First-principles data

r²SCAN+U shifted to the HSE06 gap run on Ga4V2O9 in P-3c1 finished: no(589 nm) = 2.06, refractive index along the c axis at 589 nm = 2.01
r²SCAN+U shifted to the HSE06 gap run on triclinic MnNbO3 in P-1, triclinic finished: principal refractive index at 589 nm (axis inclined 55° to c) = 2.38, n (λ = 589 nm, E at 22° to a) = 2.83, RI at 589 nm (vibration direction 30° from b) = 3.06
r²SCAN shifted to the HSE06 gap run on monoclinic RbCrUO6(OH)·H2O in P21/c, monoclinic finished: n (λ = 589 nm, E at 29° to a) = 1.89, principal refractive index at 589 nm (axis inclined 52° to c) = 1.90, refractive index along the b axis at 589 nm = 1.91
r²SCAN+rVV10 shifted to the HSE06 gap run on In5Se5Br in Pmn21 finished: refractive index at 589 nm for light polarized along a = 3.53, refractive index along the b axis at 589 nm = 3.52, refractive index along the c axis at 589 nm = 3.36
r²SCAN+U shifted to the HSE06 gap run on orthorhombic LiMnO2 in Pmmn, orthorhombic finished: refractive index at 589 nm for light polarized along a = 2.28, refractive index along the b axis at 589 nm = 1.94, refractive index along the c axis at 589 nm = 2.10
r²SCAN+rVV10 shifted to the HSE06 gap run on monoclinic Sn3Se2Cl2 in C2/m, monoclinic finished: n (λ = 589 nm, E at 20° to a) = 3.28, refractive index along the b axis at 589 nm = 3.58, principal refractive index at 589 nm (axis inclined 31° to c) = 5.00
r²SCAN+rVV10 shifted to the HSE06 gap run on triclinic ZrSe2Br2 in P-1, triclinic finished: principal refractive index at 589 nm (axis inclined 44° to c) = 2.66, n (λ = 589 nm, E at 44° to a) = 2.73, RI at 589 nm (vibration direction 26° from b) = 2.76
r²SCAN shifted to the HSE06 gap run on Sr2ZnPoO6 in C2/m finished: principal refractive index at 589 nm (axis inclined 49° to c) = 2.44, refractive index along the b axis at 589 nm = 2.47, n (λ = 589 nm, E at 14° to a) = 2.49
r²SCAN+rVV10 shifted to the HSE06 gap run on triclinic Gd6CoCl10 in P-1, triclinic finished: n (λ = 589 nm, E at 26° to a) = 1.98, RI at 589 nm (vibration direction 45° from b) = 2.25, RI at 589 nm (vibration direction 51° from b) = 2.40
r²SCAN+rVV10 shifted to the HSE06 gap run on trigonal Cs3H2Br in P-3m1, trigonal finished: no(589 nm) = 1.71, refractive index along the c axis at 589 nm = 1.72
r²SCAN shifted to the HSE06 gap run on orthorhombic HoAgZrS4 in Imma, orthorhombic finished: refractive index at 589 nm for light polarized along a = 2.99, refractive index along the b axis at 589 nm = 2.97, refractive index along the c axis at 589 nm = 3.02
r²SCAN shifted to the HSE06 gap run on KLi4TlBi2 in P4/mmm finished: no(589 nm) = 2.19, refractive index along the c axis at 589 nm = 2.71
r²SCAN+U shifted to the HSE06 gap run on orthorhombic Ca2ZnMnO5 in Cmc21, orthorhombic finished: refractive index at 589 nm for light polarized along a = 2.35, refractive index along the b axis at 589 nm = 2.27, refractive index along the c axis at 589 nm = 2.12
r²SCAN+U shifted to the HSE06 gap run on triclinic BaTi10O20 in P-1, triclinic finished: RI at 589 nm (vibration direction 43° from b) = 1.79, n (λ = 589 nm, E at 53° to a) = 2.19, n (λ = 589 nm, E at 51° to a) = 2.23
r²SCAN shifted to the HSE06 gap run on tetragonal NdGdZn2As2O2 in P4mm, tetragonal finished: no(589 nm) = 3.40, refractive index along the c axis at 589 nm = 3.11
r²SCAN shifted to the HSE06 gap run on trigonal NaAgGeF6 in P-31c, trigonal finished: no(589 nm) = 1.46, refractive index along the c axis at 589 nm = 1.45
r²SCAN+rVV10 shifted to the HSE06 gap run on orthorhombic RbAuUTeSe2 in Cmcm, orthorhombic finished: refractive index at 589 nm for light polarized along a = 3.02, refractive index along the b axis at 589 nm = 2.64, refractive index along the c axis at 589 nm = 2.89
r²SCAN shifted to the HSE06 gap run on monoclinic CoGeS in P21, monoclinic finished: principal refractive index at 589 nm (axis inclined 7° to c) = 4.45, refractive index at 589 nm nearly normal to the bc plane = 4.59, refractive index along the b axis at 589 nm = 4.99
r²SCAN shifted to the HSE06 gap run on tetragonal MgMoO4 in I41/amd, tetragonal finished: no(589 nm) = 2.03, refractive index along the c axis at 589 nm = 2.11; vs observed: MgMoO4 (C2/m): refractive index 1.83 (powder, at 589 nm, middle principal value, grain immersion in white light), refractive index 1.82 (powder, at 589 nm, least principal value, grain immersion in white light)
r²SCAN shifted to the HSE06 gap run on orthorhombic K2TaF7 in Pnma, orthorhombic finished: refractive index at 589 nm for light polarized along a = 1.46, refractive index along the b axis at 589 nm = 1.47, refractive index along the c axis at 589 nm = 1.46; vs observed: K2TaF7 (P21/c): refractive index 1.414 (single crystal, at 589 nm, least principal value)
r²SCAN+rVV10 shifted to the HSE06 gap run on RaGa2Po4 in I422 finished: no(589 nm) = 3.84, refractive index along the c axis at 589 nm = 4.70
r²SCAN+rVV10 shifted to the HSE06 gap run on orthorhombic Ba2CeCdS5 in Cmc21, orthorhombic finished: refractive index at 589 nm for light polarized along a = 2.69, refractive index along the b axis at 589 nm = 2.70, refractive index along the c axis at 589 nm = 2.51
r²SCAN+rVV10 shifted to the HSE06 gap run on trigonal CaMg2Sb2 in P-3m1, trigonal finished: no(589 nm) = 3.56, refractive index along the c axis at 589 nm = 3.71
r²SCAN+rVV10 shifted to the HSE06 gap run on orthorhombic Y2TeSe2 in Immm, orthorhombic finished: refractive index at 589 nm for light polarized along a = 3.02, refractive index along the b axis at 589 nm = 2.73, refractive index along the c axis at 589 nm = 2.91